Computed values

compound  space group  system  method  average volume per atom [Å3/atom]  experimental value
RhBO<sub>3</sub>  R-3c  -  r2SCAN meta-GGA  9.0  -
Li<sub>4</sub>Cr<sub>3</sub>Ti<sub>3</sub>V<sub>2</sub>O<sub>16</sub>  Cm  -  r2SCAN meta-GGA  9.9  -
HeCo<sub>12</sub>Al<sub>38</sub>  Cm  no spin  r2SCAN meta-GGA  14.0  -
Mn<sub>3</sub>Fe  Immm  -  r2SCAN meta-GGA  12.6  -
Cu<sub>2</sub>Ag<sub>3</sub>Al  P-62m  -  r2SCAN meta-GGA  14.9  -
pyrochlore yttrium pyrogermanate  Fd-3m  -  r2SCAN meta-GGA  11.1  Y2Ge2O7 (P41212): volume 13.02 Å³/atom (diffraction)
Nd2CdSb4  P-4m2  -  r2SCAN+rVV10  29.0  -
BaCa<sub>7</sub>Zn<sub>24</sub>O<sub>32</sub>  P1  no spin  B3LYP  13.7  -
MgSnBi2  I-42d  -  r2SCAN+rVV10  37.1  -
orthorhombic bismuth chromite  -  -  r2SCAN+U  11.7  BiCrO3 (C2/c): volume 11.78 Å³/atom (7 K, diffraction)
Na<sub>5</sub>YO<sub>4</sub>  Pbca  -  r2SCAN+rVV10  15.6  -
CaHf15Si16  Cm  -  r2SCAN meta-GGA  17.2  -
Sr23ScHf4O32  Cmmm  -  r2SCAN0  16.9  -
NdNi4Si  Cmmm  -  r2SCAN meta-GGA  13.8  -
BiSb<sub>3</sub>Te<sub>3</sub>  R-3m  -  r2SCAN+rVV10  32.9  -
Pa<sub>15</sub>SbN<sub>16</sub>  Im-3m  -  r2SCAN meta-GGA  15.3  -
Ca12Bi7InGe12O48  R-3  -  r2SCANh  13.4  -
Y<sub>2</sub>ZrO<sub>5</sub>  P2<sub>1</sub>/c  -  PBE0  13.3  -
Ag<sub>5</sub>SiO<sub>4</sub>  Pnnm  -  HSE06 hybrid DFT  14.5  -
Zr<sub>2</sub>CuGe<sub>4</sub>  Amm2  -  r2SCAN+rVV10  17.3  -
Ti<sub>4</sub>As<sub>3</sub>  I-43d  -  DFT (PBEsol)  15.6  -
Mg<sub>5</sub>Ag<sub>4</sub>  P6<sub>3</sub>/mcm  -  r2SCAN meta-GGA  18.7  -
Bi3MnNb12O36  P1  -  HSEsol  12.5  -
SrCu<sub>2</sub>As<sub>2</sub>  I4/mmm  -  r2SCAN+rVV10  18.7  -
cesium silver bismuth bromide double perovskite  -  -  optB86b-vdW  35.8  -
Sb(NS2)8(AsF6)7F6  C2/m  -  rev-vdW-DF2  16.1  -
Zr<sub>2</sub>S  P6<sub>3</sub>/mmc  -  r2SCAN meta-GGA  20.4  -
Sr6Ru3O14  P3  -  r2SCAN meta-GGA  15.5  -
Y<sub>31</sub>HfAg<sub>32</sub>  Im-3m  -  r2SCAN meta-GGA  23.7  -
Zr<sub>31</sub>CdGa<sub>16</sub>  Fmm2  -  r2SCAN meta-GGA  20.3  -
Ba<sub>2</sub>SrMoO<sub>6</sub>  P2<sub>1</sub>/c  -  r2SCAN meta-GGA  15.8  -
La<sub>3</sub>Co<sub>2</sub>Al<sub>3</sub>  C2/m  -  r2SCAN meta-GGA  22.3  -